Simulation summary

compound & symmetry & case & theory & volume [Å³ per atom] & experiment \\
\hline
Al2AsSb & P-4m2 & - & PET-OMat-S (machine-learned potential) & 26.8 & - \\
In3NP2 & #156 & - & SevenNet-0 (machine-learned potential) & 22.6 & - \\
bcc V & - & biaxial ε∥ = -0.75%, (110) plane & GGA-PBE & 13.4 & unstrained V (Im-3m): volume 13.72 Å³/atom (diffraction) \\
Ta & Im-3m & - & r²SCAN & 18.0 & volume 18.06 Å³/atom (diffraction) \\
HfZr3Al2C2 & #156 & - & GGA-PBEsol & 16.8 & - \\
carobbiite (KF) & - & - & GGA-PBE & 19.9 & volume 19.11 Å³/atom (diffraction) \\
rock-salt KI & - & - & GGA-PBEsol & 43.1 & volume 44.09 Å³/atom (diffraction) \\
Pb2Si & Fm-3m & - & GGA-PBEsol & 28.5 & - \\
LaCd & #166 & - & r²SCAN & 30.3 & LaCd (Pm-3m): volume 29.89 Å³/atom (diffraction) \\
Y2ScAlN4 & #166 & - & GGA-PBEsol & 12.0 & - \\
IrPd3 & #221 & - & GGA-PBEsol & 14.3 & - \\
rock-salt BaS & #225 & - & PET-OMAD-S (machine-learned potential) & 31.9 & volume 32.58 Å³/atom (diffraction) \\
Y2BiAs & #123 & - & GGA-PBEsol & 27.1 & - \\
HfZrGeSi & #123 & - & r²SCAN & 19.8 & - \\
Na2Te & Fm-3m & -1.6% biaxial strain in the (001) plane & GGA-PBE & 32.3 & unstrained Na2Te (Fm-3m): volume 32.60 Å³/atom (diffraction) \\
BN & #187 & - & GFN1-xTB (tight binding) & 9.3 & BN (F-43m): volume 5.91 Å³/atom (diffraction) \\